Formula, Space group, Case, Functional, Remark, Result, measured
RbScC2S4O2, P-1, -, r²SCAN+D3(BJ)-ATM, -, computed energy band gap 1.6 eV, -
InGa₄AlN₆, P3m1, -, PET-OMAD-S (machine-learned potential), -, arithmetic mean of the Voigt and Reuss shear moduli 90.21 GPa; modulus of elasticity (Hill average) 229.9 GPa; elastic stiffness coefficient c11 296.0 GPa; elastic stiffness coefficient c12 115.6 GPa; elastic stiffness coefficient c13 89.03 GPa; elastic stiffness coefficient c33 350.8 GPa, -
Cs₂NaLiZn₂Se₄, C222, -, optB88-vdW, -, hole effective mass (harmonic mean over directions) 0.596 m0, -
Li2SiN2, I4/mmm, -, PET-OMat-S (machine-learned potential), -, enthalpy of formation -0.4 eV per atom, -
CoCu₈, I4/mmm, -, PBEsol, without LO-TO splitting, highest optical phonon frequency at Γ 243 cm-1, -
V₅Pd, Cmmm, -, MEAM (force field), doubtful: it relaxed to a cell whose proportions differ from the given one's by over 8%, bulk modulus K 176 GPa, -
In₄AlP₄As, Imm2, ε_biax = -1.5% in the (010) plane, HSE06, without LO-TO splitting, highest optical phonon frequency at Γ 412 cm-1, -
NbN (niobium nitride), R3m, -, r²SCAN+SOC, -, atomic volume 11 A^3/atom, NbN (Fm-3m): volume = 10.52 Å³/atom (diffraction)
NiCN₂ (nickel carbodiimide), R3̄m, -, PET-OMat-S (machine-learned potential), -, elastic stiffness coefficient c44 29.87 GPa; maximum zone-centre vibrational frequency of the computational cell 2018 cm-1; ν_VRH 0.343; polycrystalline P-wave velocity 7.099 km/s; transverse sound velocity vt of the polycrystalline aggregate 3.469 km/s; θD from elastic constants 541.2 K, -
TiPtAl₂, Fm3̄m, -, WC, -, DOS near EF (about ±0.2 eV) 0.681 states/eV per atom; mean Fermi speed 2.846 10⁵ m/s; spin polarization around the Fermi energy 67.71 %; largest local spin magnetic moment μ_spin 1.423 μ_B, -
NbMoCu₂Al₄, P4̄m2, -, PBEsol, -, bulk modulus K 147 GPa, -
Ta3Ag2Au, C2/m, -, PET-OMat-S (machine-learned potential), -, transverse sound velocity vt of the polycrystalline aggregate 1.916 km/s; θD from elastic constants 246.6 K, -
GeHfO₄, P2₁/c, -, PBEsol, doubtful: two programs disagree under PBEsol, static εr 32, -
thortveitite-type indium disilicate, -, -, optB86b-vdW, -, atomic volume 12 A^3/atom, "volume = 11.89 Å³/atom (300 K, diffraction)"
SnSi₅, Imm2, -, PET-OMAD-S (machine-learned potential), -, enthalpy of formation 0.1 eV per atom, -
SnHg₂TeSSe, P2₁, under 1 GPa pressure, r2SCAN, -, computed minimum vertical band gap 1.019 eV, -
CdB₂GeO₆, R3̄, -, PET-OMat-S (machine-learned potential), without LO-TO splitting, highest optical phonon frequency at Γ 1200 cm-1, -
In₄AlBi₅, I4̄, -, SevenNet-0 (machine-learned potential), -, bulk modulus K 32 GPa, -
Lu, P63/mmc, "+3% biaxial strain in the (11-20) plane, other dimensions held", HSE06, -, computed energy band gap 0.0 eV, "unstrained Lu (P63/mmc): band gap = 0 eV (a metal, no gap)"
CsSbCl6, R-3, -1.2% biaxial strain in the (0001) plane, RS-DDH, -, computed minimum vertical band gap 4.890 eV, -
Ba₂TaSnO₆, P4/mmm, -, r2SCAN, without LO-TO splitting, highest optical phonon frequency at Γ 635 cm-1, -
Cs₄AuBr₃, Cmmm, -, r2SCAN, without LO-TO splitting, highest optical phonon frequency at Γ 82 cm-1, -
ZnAgCu, P3m1, -, PBEsol, -, lowest optical-branch frequency at the BZ center (negative for an imaginary mode) 71.62 cm-1; ab-plane electron-phonon resistivity at room temperature 4.652 micro-ohm cm; c-axis electron-phonon resistivity at room temperature 4.105 micro-ohm cm; λep 0.290, -
ZrW₂S₅Se, Cm, under 3 GPa pressure, HSE12, -, computed energy band gap 0.0 eV, -